compound, space group, system, method, remark, result, measured
NbWSSe3, No. 156, -, r2SCAN+D3(BJ), -, lowest optical phonon at the zone centre (negative if imaginary) 22.62 cm⁻¹, -
Ta2Ni4Al5Ge, I4/mmm, -, HSE06, -, density of states within about 0.4 eV of the Fermi level 0.233 states/eV per atom; energy of mixing from TaNi2Al3 and TaNi2Ge3 in the P4/mmm structure -13.30 meV/atom, -
Ir2Ni, P-3m1, -2% uniaxial strain along [11-20], r2SCAN+rVV10, -, net moment 0.19 μB/atom, -
LaTiC, No. 59, -, r2SCAN, doubtful, Drude plasma energy (mean over directions) 2.961 eV, -
W4V2CN5, No. 156, cell parameters taken from Nb4V2CN5, SCAN, -, density of states within about 0.4 eV of the Fermi level 0.563 states/eV per atom, -
CsKSn2O3, C2, on the lattice of CsKPb2O3, r2SCAN, without LO-TO splitting, top optical phonon 665 cm-1, -
LiNbPtCd, F-43m, -, PET-OMat-S (machine-learned potential), -, longitudinal speed of sound in a polycrystal 4.499 km/s; transverse speed of sound in a polycrystal 2.312 km/s; elastic Debye temperature 303.5 K, -
AgMnO2, No. 12, "(100) biaxial strain, ε = -2%", mBEEF, not the ground state, computed band gap 0.54 eV, "unstrained AgMnO2 (C2/m): band gap 1.43 eV (powder, indirect optical transition)"